Calculated properties

Q: What does HSE06@PBE give for ordered Si0.25Ge0.75O2 [Immm] (-1% (001) biaxial strain)?
A: The computed smallest direct gap is 4.027 eV.

Task: estimate the PBEsol+D3 result for BaFCl [P4/nmm].
Answer: computed smallest direct gap 5.668 eV

When unstrained GaN (wurtzite, P63mc) is measured, the band gap is 3.4 eV (at Γ).
Q: What does HSE06@PBE give for wurtzite GaN [P63mc] (+1.5% uniaxial strain along [11-20])?
A: The computed smallest direct gap is 3.114 eV.

Q: What does revPBE give for Li6Hf2Se7 [C2/c]?
A: The computed smallest direct gap is 1.600 eV.

Q: What does HSE06@PBE give for CdSnGe2O4 [Cm]?
A: The computed smallest direct gap is 1.942 eV.

Q: What does rev-vdW-DF2 give for HfPtS4 [P2/m]?
A: The computed smallest direct gap is 0.978 eV.

Task: estimate the HSE06@PBE result for In6TeSe2S3 [Cm] (-2.4% uniaxial strain along [100]).
Answer: computed smallest direct gap 1.156 eV

Task: estimate the r²SCAN+D3(BJ) result for Mg2CaHgO4 [R3m] (at 5 GPa).
Answer: computed smallest direct gap 1.924 eV

As measured, SnO2 (P42/mnm) has a band gap of 3.6 eV (n-type).
Q: What does GW (G0W0@LDA) give for SnO2 [P42/nmc]?
A: The computed smallest direct gap is 2.134 eV.

Q: What does HSE06@PBE give for MgInS2I [P2/m]?
A: The computed smallest direct gap is 2.177 eV.

Task: estimate the r2SCAN result for a sheet of GeSe (-2% uniaxial strain in its plane, at right angles to a shortest lattice vector).
Answer: computed smallest direct gap 0.950 eV

Q: What does PBE+D3(BJ) give for WMo3S3Se5 [P3m1] (+1.5% (0001) biaxial strain)?
A: The computed smallest direct gap is 1.092 eV.

Q: What does HSEsol give for CsLiCrO4 [F-43m] (+1.5% biaxial strain in the (111) plane)?
A: The computed smallest direct gap is 4.198 eV.

Q: What does LAK give for thortveitite-type Cd2As2O7 [C2/m]?
A: The computed smallest direct gap is 2.898 eV.

Task: estimate the PBEsol result for La2ZrTiO7 [Cmc21] (-2% [100] uniaxial strain).
Answer: computed smallest direct gap 3.329 eV

Task: estimate the PBEsol result for PbAl2TiO6 [I-42m].
Answer: computed smallest direct gap 1.393 eV

Experimentally, unstrained HfO2 (monoclinic, P21/c) has a smallest direct gap of 5.61 eV (powder, 300 K, diffuse reflectance).
Q: What does HSE06@PBE give for monoclinic HfO2 (-3% (100) biaxial strain)?
A: The computed smallest direct gap is 5.848 eV.

Task: estimate the PBEsol result for ZrSi2O6 [C222] (+1.5% biaxial strain in the (010) plane).
Answer: computed smallest direct gap 5.149 eV

Q: What does HSE06@PBE give for Ba2LaSbO6 [R-3] ([1-100]–[11-20] shear strain: +0.75%) (remark: doubtful: the k-points may have missed a band edge, or a crossing of bands)?
A: The computed smallest direct gap is 6.040 eV.

When unstrained InN (wurtzite, P63mc) is measured, the band gap is 0.7 eV (298 K, approximate).
Q: What does RPBE give for hexagonal InN (+1.6% (0001) biaxial strain) (remark: doubtful: the gap is so narrow that the bands may be crossed or inverted)?
A: The computed smallest direct gap is 0.072 eV.

Task: estimate the PBE result for vacancy-ordered double perovskite Cs2TeCl6 (uniaxially strained by -2.4% along [110], zero transverse strain).
Answer: computed smallest direct gap 2.837 eV

Task: estimate the PBE+D3(BJ) result for ScCl3 [R-3] (+1.5% (0001) biaxial strain).
Answer: computed smallest direct gap 3.833 eV

As measured, SnS2 (CdI2 type (C6), P-3m1) has a smallest direct gap of 2.88 eV (direct transition, optical absorption).
Task: estimate the HSE06@PBE result for 4H-SnS2 [P63mc].
Answer: computed smallest direct gap 2.206 eV

Task: estimate the PBE0 result for CsGeI2Br [Pmmm] (uniaxially strained by +2% along [100], zero transverse strain).
Answer: computed smallest direct gap 3.243 eV

Task: estimate the optB88-vdW result for MoSeTe [P-3m1] (+1.5% biaxial strain in the (0001) plane).
Answer: computed smallest direct gap 1.099 eV

Q: What does GW (G0W0@PBE) give for Sr2TiPbO6 [I4/m]?
A: The computed smallest direct gap is 2.554 eV.

Measurements on Ta2O5 (Amm2) find a band gap of 4.0 eV (powder, diffuse reflectance).
Q: What does HSE06@PBE give for Ta2O5 [I4/mmm]?
A: The computed smallest direct gap is 3.482 eV.

Task: estimate the PBE result for W2MoO9 [Cmmm] ([001]–[100] shear strain: +3.38%).
Answer: computed smallest direct gap 0.957 eV

Task: estimate the r²SCAN0 result for Sr6CN2S [P4/mmm].
Answer: computed smallest direct gap 1.406 eV

Q: What does PBE give for La2YAlO6 [P4/mmm] (on the lattice of La2ScAlO6)?
A: The computed smallest direct gap is 1.577 eV.

Task: estimate the GW (G0W0@PBE) result for AlBNP [P3m1].
Answer: computed smallest direct gap 2.301 eV

Task: estimate the PBE0@PBE result for kesterite Ag2ZnSiSe4 (uniaxially strained by +2% along [100], zero transverse strain).
Answer: computed smallest direct gap 2.368 eV